{"compound": "TaNbO₅", "space_group": "P2₁/m", "method": "hybrid DFT (HSE06)", "calculated E_gap [eV]": 3.51}
{"compound": "WSeTe", "space_group": "Amm2", "method": "B3LYP", "calculated E_gap [eV]": 1.44}
{"compound": "cubic Rb₂Se", "method": "GW (G0W0 from PBE)", "calculated E_gap [eV]": 3.42}
{"compound": "Ge₄ScBi₃Te₁₀", "space_group": "Pm", "system": "+0.75% (001) biaxial strain", "method": "DFT (r2SCAN)", "remark": "doubtful", "calculated E_gap [eV]": 0.50}
{"compound": "InS", "space_group": "I4/mcm", "method": "DFT-PBE", "calculated E_gap [eV]": 0.22, "observed": "InS (Pnnm): band gap 1.9 eV (single crystal, 300 K, optical measurements)"}
{"compound": "ZrS₂", "system": "atomically thin sheet, uniaxially strained in-plane by +4.8%, normal to a shortest lattice vector, remaining dimensions unchanged", "method": "HSE06@PBE", "calculated E_gap [eV]": 2.22}
{"compound": "Ta₂NbN₃", "space_group": "P6̄", "system": "-2.25% (101̄0) biaxial strain", "method": "LAK", "calculated E_gap [eV]": 0.00}
{"compound": "Ca₂SnZrO₆", "space_group": "Fm3̄m", "method": "r2SCAN+rVV10", "calculated E_gap [eV]": 4.43}
{"compound": "ZrPtS₄", "space_group": "P2/m", "method": "DFT (LDA)", "calculated E_gap [eV]": 0.46}
{"compound": "InGa₂Al₃N₆", "space_group": "P3m1", "system": "-0.8% (112̄0) biaxial strain", "method": "HSE06@PBE", "calculated E_gap [eV]": 2.27}
{"compound": "B1 MgO", "system": "+1.2% (001) biaxial strain", "method": "GW (G0W0 from PBEsol)", "calculated E_gap [eV]": 6.71, "observed": "unstrained MgO (rocksalt, Fm-3m): band gap 7.5 eV (approximate value)"}
{"compound": "InBP₂", "space_group": "P4̄m2", "method": "GW (G0W0 from PBE)", "calculated E_gap [eV]": 0.64}